| Crystal | Symmetry | System | Method | Result | experiment |
|---|---|---|---|---|---|
| Ti3CN2 | P-3m1 | - | DFT (PBE) | a-axis length 3.027 angstrom; c-axis length 7.413 angstrom; density 5.184 g cm⁻³; mean nearest-neighbour (NN) spacing 2.129 angstrom; closest atom–atom distance 2.124 angstrom | - |
| triclinic SnSi2Ge3 | P1 | B at the Si position (site 4 of 4), 1 of 12 replaced | DFT (PBEsol) | a-axis length 3.993 angstrom; cell parameter along the b axis 8.053 angstrom; c-axis length 9.030 angstrom; average nearest-neighbor distance at the 4-coordinate dopant site 2.160 angstrom; volumetric strain based on volume per atom -2.443 % | - |
| CdZn5O6 | P3m1 | - | DFT (PBEsol) | a-axis length 3.268 angstrom; c-axis length 16.10 angstrom | - |
| monoclinic ordered Ga0.5Al0.5As | Cm | Si at the As position (site 2 of 6), 5.56% Si doping | DFT (PBE) | a-axis length 17.67 angstrom; cell parameter along the b axis 4.068 angstrom; c-axis length 8.137 angstrom; average nearest-neighbor distance at the 4-coordinate dopant site 2.424 angstrom; volumetric strain based on volume per atom -0.177 % | - |
| ZrO2 | P42/nmc | - | DFT-LDA | a-axis length 3.557 angstrom; c-axis length 5.111 angstrom | a = 3.596, c = 5.177 Å (diffraction) |
| trigonal ordered In0.25Ga0.75Te0.5Se0.5 | P3m1 | Sn at the In position, 25% Sn doping | r2SCAN+D3(BJ) | a-axis length 3.998 angstrom; c-axis length 16.65 angstrom; average nearest-neighbor distance at the 4-coordinate dopant site 2.713 angstrom; volumetric strain based on volume per atom 0.582 % | - |
| tetragonal HfO2 | P42/nmc | Si at the Hf position, 1 of 8 replaced | DFT (PBEsol) | a-axis length 3.551 angstrom; c-axis length 5.021 angstrom; average nearest-neighbor distance at the 8-coordinate dopant site 2.143 angstrom; volumetric strain based on volume per atom -2.176 % | - |
| orthorhombic ordered SnS1.5Se0.5 | Pmc21 | - | PBE+D3(BJ) | a-axis length 3.712 angstrom; cell parameter along the b axis 6.421 angstrom; c-axis length 11.80 angstrom | - |
| orthorhombic Ga2AlP3 | Imm2 | - | DFT (PBEsol) | a-axis length 3.856 angstrom; cell parameter along the b axis 11.56 angstrom; c-axis length 5.444 angstrom; density 3.550 g cm⁻³; mean nearest-neighbour (NN) spacing 2.356 angstrom; closest atom–atom distance 2.355 angstrom | - |
| Sb2Te3 | - | sheet | DFT (PBE) | a-axis length 4.302 angstrom; cell parameter along the b axis 10.78 angstrom; mean nearest-neighbour (NN) spacing 2.926 angstrom; distance between the outermost atomic planes 6.489 angstrom; average bond length from Te to its 3 closest atoms 3.033 angstrom | - |
| tetragonal PtAu | P4/mmm | Zn at the Au position (next to 8 Au and 4 Pt), 1 of 12 replaced | DFT (PBEsol) | a-axis length 2.810 angstrom; c-axis length 12.05 angstrom; average nearest-neighbor distance at the 12-coordinate dopant site 2.823 angstrom; volumetric strain based on volume per atom -0.777 % | - |
| rocksalt PbTe | - | Bi at the Pb position, 1 of 16 replaced | DFT (PBEsol) | a-axis length 6.441 angstrom; average nearest-neighbor distance at the 6-coordinate dopant site 3.172 angstrom; volumetric strain based on volume per atom -0.203 % | - |